DFT results

compound, symmetry, system, method, remark, result, experiment
HfTa3C4, I4/mmm, -, r²SCAN, -, density of states within about 0.4 eV of the Fermi energy 0.276 states/eV per atom, -
Mg2Zn2Se3Te, "Cm, #8", "neutral missing Mg atom (site 1 of 2), 32-atom cell, μi = μi(pure element)", AM05, doubtful: it includes the strain energy of another functional's geometry, formation enthalpy 4.27 eV, -
SrAgCuGe2, "I-4m2, #119", -, r²SCAN, -, density of states within about 0.4 eV of the Fermi energy 0.316 states/eV per atom, -
Cr3Pd, "Pm-3n, #223", -, PBEsol+DMFT, -, largest long-lived d-shell local moment in the paramagnetic state 0.568 Bohr magnetons; largest instantaneous d-shell magnetic moment 2.162 Bohr magnetons; quasiparticle mass enhancement factor m*/mb 1.606, -
La4Y2SbP3, "Amm2, #38", -, r²SCAN, -, mass density 5.783 g/cc; average distance from each atom to its closest neighbor 2.996 Å; length of lattice vector a 4.200 Å; lattice parameter b 11.44 Å; length of lattice vector c 11.33 Å; avg. distance from Sb to its 9 NNs 3.287 Å, -
Heusler TiNi2Al, -, "Pb atom occupying an Al lattice site, 1/8 substitution", PBEsol, -, length of lattice vector a 5.868 Å; mean distance between the dopant and its 8 nearest neighbours 2.672 Å; per-atom volume change ΔV/V0 2.168 %, -
BaSc2Ni9, "R-3m, #166", "Lu atom occupying a Sc lattice site, Lu doping level: 12.5%", SOGGA, doubtful, total magnetic moment per cell 3.497 Bohr magnetons, -
TaSnSSe3, "Pm, #6", "sheet, 2 ML", rVV10, -, density of states within about 0.2 eV of the Fermi energy 0.383 states/eV per atom, -
Pd6CuAs, "I4/mmm, #139", -, PBEsol, -, lowest optical-branch frequency at the BZ center (negative for an imaginary mode) 107.7 cm^-1, -
Ru2Al3, I4/mmm, "Au substituting for Al (next to 6 Al and 8 Ru), 1 in 15", v2-sregTM, -, density of states within about 0.4 eV of the Fermi energy 0.288 states/eV per atom, -
HgZn5SeTe5, "Cm, #8", "neutral Se self-interstitial, simulation box of 36 atoms", HSE06, -, calculated widest gap in the density of states around EF 1.743 eV; calculated HOMO-LUMO gap 1.743 eV, -
ZnWF6, "R-3, #148", "Cr atom occupying a W lattice site, 1/4 substitution", PBEsol, -, density of states within about 0.4 eV of the Fermi energy 0.368 states/eV per atom; spin polarization ratio near the Fermi energy 98.73 %; total magnetic moment per cell 8 Bohr magnetons; largest atomic spin magnetic moment 2.536 Bohr magnetons, -
Sc4BiSe2, "P21/m, #11", "Sb atom occupying a Bi lattice site, 1/4 substitution", r²SCAN, -, energy of substitution -0.68 eV, -
TaVRh6, "P4/mmm, #123", "Hf atom occupying a Ta lattice site, 1/4 substitution", HSE12s, -, density of states within about 0.4 eV of the Fermi energy 0.400 states/eV per atom, -
Cd3Sn3WO12, "R3, #146", "neutral Cd-on-Sn antisite defect, 38-atom cell, μi = μi(pure element)", BEEF-vdW, doubtful: it includes the strain energy of another functional's geometry, formation enthalpy 4.64 eV, -
Cu3VSSe3, R3m, -, PBEsol, -, compression modulus 44 GPa, -
Sc2Ir2O7, "Fd-3m, #227", "Bi atom occupying an Ir lattice site, 1/8 substitution", r2SCAN+rVV10, -, density of states within about 0.4 eV of the Fermi energy 0.359 states/eV per atom, -
Sc3Pd2Ni, "P-3m1, #164", -, PBEsol, -, "elastic stiffness coefficient c33 189.6 GPa; elastic stiffness coefficient c44 42.30 GPa; νH 0.338; polycrystalline longitudinal sound velocity 5.206 km s⁻¹; speed of sound (shear waves, polycrystal) 2.574 km s⁻¹; ΘD (elastic) 336.2 K", -
(100)-oriented Ni7GaAs2 surface, "I4/mmm, #139", d_slab = 5.4 Å, r²SCAN, "doubtful: the cells may differ in a second way, such as a distortion that only some of them made, so their differences needn't come from the stated change", height difference between the highest and lowest nuclei in the film 3.985 Å, -
Sc4Ga3Si, "Pmm2, #25", "In atom occupying a Si lattice site, 1/4 substitution", HSE06, -, energy of substitution 1.21 eV, -
RbMgSb, "P4/nmm, #129", -, TM, -, me* 0.29 m_e, -
HfZrS2Te2, P2/m, "sheet, 1 layer", rev-vdW-DF2, -, workfunction 5.18 eV, -
LaY2InO, "P4/mmm, #123", "neutral missing O atom, simulation box of 30 atoms", r2SCAN+D3(BJ)-ATM, -, density of states within about 0.4 eV of the Fermi energy 0.661 states/eV per atom, -
orthorhombic germanium monosulfide, -, "sheet, 2 ML", rev-vdW-DF2, -, ionization potential (IP) 5.09 eV, "GeS (orthorhombic (GeS-type, Pnma)): ionisation energy 5.7 eV (photoemission)"